DFT results

| Crystal | Symmetry | System | Theory | Remark | Result | measured |
|---|---|---|---|---|---|---|
| TiSiGe | #43 | - | DFT (PBEsol) | - | calculated E_gap 0.00 eV | - |
| Xe | #229 | at p = 1.5 GPa | TPSSh | - | calculated lowest direct band-gap energy E_dir 7.461 eV | Xe (Fm-3m) at ambient pressure: band gap 9.3 eV (exciton series limit in absorption and reflection) |
| TiSi4C5 | R3m | +2% uniaxial strain along [1-100] | DFT (PBEsol) | - | direction-averaged hole mass m_h (harmonic mean) 0.851 m0; energy relative to the unstrained structure 5.087 meV per atom; tension-positive uniaxial stress 7.553 GPa | - |
| Sr2MgHg3 | Cm | - | r2SCAN meta-GGA | - | θ_D^el 132.8 K | - |
| Nb2VMo | #123 | - | DFT (PBEsol) | - | bulk elastic modulus 207 GPa | - |
| Pb4AsSbBr2 | #10 | - | r2SCAN meta-GGA | - | unit-cell edge length a 7.748 angstrom; lattice parameter b 4.484 angstrom; unit-cell edge length c 7.918 angstrom; mass per unit volume 7.574 g/cm³; mean nearest-neighbour distance 3.095 angstrom; lattice angle β of the conventional cell 109.2 degrees | - |
| Mo2FeB2 | P4/mbm | +2.4% biaxial strain in the (110) plane | r2SCAN+SOC | - | magnetization M 0.49 μB/atom | - |
| PbHg4S5 | #139 | at the lattice parameters of PbCd4S5 | N12 | - | average DOS within approximately ±0.2 eV of the Fermi level 0.257 states/eV per atom | - |
| NaCu3S2 | R-3m | - | DFT-LDA | doubtful: it includes the strain energy of another functional's geometry | ΔE_f -0.35 eV/atom | - |
| NaAgF2 | Pmma | - | HSE06 hybrid DFT | - | calculated E_gap 2.43 eV | - |
| WBO4 | I-4 | - | PET-OMat-S (machine-learned potential) | doubtful: it relaxed to a cell whose proportions differ from the given one's by over 8% | mean atomic volume 15.7 A^3/atom | - |
| SrPbPCl | #25 | - | HISS | - | calculated E_gap 1.08 eV | - |
| Ti3Mo2C2N3 | R3m | - | AM05 | doubtful: it includes the strain energy of another functional's geometry | ΔE_f -0.92 eV/atom | - |
| thiourea (CH4N2S) | #62 | at p = 2 GPa | SG4 | - | calculated lowest direct band-gap energy E_dir 3.235 eV | - |
| Ta5Cr2 | #166 | - | PBEsol+DMFT | - | largest paramagnetic-state d-shell local moment at long times 0.287 Bohr magnetons; maximum short-time (τ = 0) d-shell moment 1.919 Bohr magnetons; QP mass enhancement 1.124 | - |
| WMo2S2Se4 | P3m1 | - | r2SCAN+D3(BJ) | - | unit-cell edge length a 3.252 angstrom; unit-cell edge length c 19.80 angstrom; mass per unit volume 6.918 g/cm³; mean nearest-neighbour distance 2.486 angstrom | - |
| CsMg3ZnPAs2 | #25 | - | DFT-LDA | - | direction-averaged hole mass m_h (harmonic mean) 0.391 m0 | - |
| CaLaAuSSe2 | #63 | at p = 8 GPa | M08-SO | - | calculated lowest direct band-gap energy E_dir 4.154 eV | - |
| Hg5Se2Te3 | #71 | - | r2SCAN meta-GGA | - | mass per unit volume 9.652 g/cm³; mean nearest-neighbour distance 2.914 angstrom; unit-cell edge length a 4.176 angstrom; lattice parameter b 6.014 angstrom; unit-cell edge length c 21.15 angstrom; avg. NN distance at the Hg site (6 neighbors) 2.985 angstrom | - |
| AgCo4 | #87 | (001) in-plane biaxial strain of +3% | DFT (PBEsol) | - | mean atomic volume 11.8 A^3/atom | - |
| NbMnAl | P63/mmc | no spin | rev-vdW-DF2 | - | calculated E_gap 0.00 eV | - |
| TiScBr6 | #148 | - | MVS | - | average DOS within approximately ±0.2 eV of the Fermi level 0.624 states/eV per atom; spin polarisation near the Fermi level 100 %; maximum spin magnetic moment on a single atom 0.900 Bohr magnetons | - |
| C12H18Cd2Cl4N6S2 | #2 | - | rVV10 | - | ΔE_f -0.28 eV/atom | - |
| Ba2HfZrF12 | C222 | - | HSE06 hybrid DFT | - | unit-cell edge length a 7.628 angstrom; lattice parameter b 11.37 angstrom; unit-cell edge length c 5.536 angstrom; mass per unit volume 5.343 g/cm³; mean nearest-neighbour distance 2.145 angstrom; minimum first-shell coordination distance d_min of Zr 2.031 angstrom | - |